First-principles data

PBEsol predicts that WTiV2O8 (space group P2/m, #10) (at 4 GPa) has a net magnetic moment of 0.3 μB/atom.
r²SCAN gives Cu2CoSn (space group Fm-3m, #225) (at 8 GPa) (remark: doubtful: the run may have ended in a false, metastable or unconverged electronic or spin state) a net magnetic moment of 0.3 μB/atom.
PBEsol predicts that CsCl-type CoFe has a net magnetic moment of 2.3 μB/atom. Measurements on it find a saturation moment per atom of 2.4 μB (nearly complete atomic order).
PBEsol gives BaTi2ZrO6 (space group R32, #155) (at 6 GPa) a net magnetic moment of 0.1 μB/atom.
r²SCAN predicts that VMnB4 (space group Pmmm, #47) has a net magnetic moment of 0.0 μB/atom.
SCAN predicts that NiFe (space group Pm-3m) has a net magnetic moment of 1.9 μB/atom. In the lab, Fe0.5Ni0.5 (alloy, Fm-3m) shows a saturation moment per atom of 1.69 μB (experimental value quoted from Swartzendruber et al.).
r²SCAN+rVV10 predicts that 1T-VSe2 (keeping the PtSe2 lattice) (remark: doubtful: it relaxed to a cell whose proportions differ from the given one's by over 8%) has a net magnetic moment of 0.4 μB/atom.
RPBE gives a sheet of FeBr2 a net magnetic moment of 1.3 μB/atom.
PBE predicts that Ti3VO8 (space group Immm, #71) (ε = +1% along [010], all other strain components zero) has a net magnetic moment of 0.1 μB/atom.
LDA predicts that Co3NiCu3Zn (space group P-6m2, #187) (at 8 GPa) has a net magnetic moment of 0.6 μB/atom.
optB86b-vdW gives a nanosheet of MnFeP2S6 a net magnetic moment of 0.8 μB/atom.
PBE gives CrMn2ScN (space group P4/mmm) a net magnetic moment of 0.7 μB/atom.
revPBE gives L12 Fe3Pd a net magnetic moment of 2.1 μB/atom.
PBEsol gives NiFe5Pt2 (space group Cmmm, #65) a net magnetic moment of 1.9 μB/atom.
HSE06 gives Sr3Ti2RuO9 (space group P4/mmm) (remark: doubtful: the run may have ended in a false, metastable or unconverged electronic or spin state) a net magnetic moment of 0.0 μB/atom.
LAK gives MnWSb2 (space group P-3m1, #164) a net magnetic moment of 0.9 μB/atom.
r²SCAN+rVV10 gives TaWCrN3 (space group P3m1, #156) a net magnetic moment of 0.4 μB/atom.
HSE06 gives NiAs-type CrSe (space group P63/mmc, #194) (shear strain of +5.4% between the [1-100] and [0001] directions) (remark: not the ground state) a net magnetic moment of 2.0 μB/atom.
PBEsol predicts that NaMnF4 (space group Cmmm) has a net magnetic moment of 0.7 μB/atom.
BLYP gives TiTaO4 (space group R-3m, #166) a net magnetic moment of 0.2 μB/atom.
vdW-DF gives Sr2HfRuO6 (space group I4/m, #87) a net magnetic moment of 0.2 μB/atom.
PBE+U gives KLi7Ni2O6 (space group C2/m, #12) a net magnetic moment of 0.0 μB/atom.
PBEsol gives NiAs-type CrSb (space group P63/mmc) a net magnetic moment of 1.4 μB/atom.
LDA predicts that FeNi2Ge (space group P4/mmm, #123) (+1% (001) biaxial strain) (remark: not the ground state) has a net magnetic moment of 0.6 μB/atom.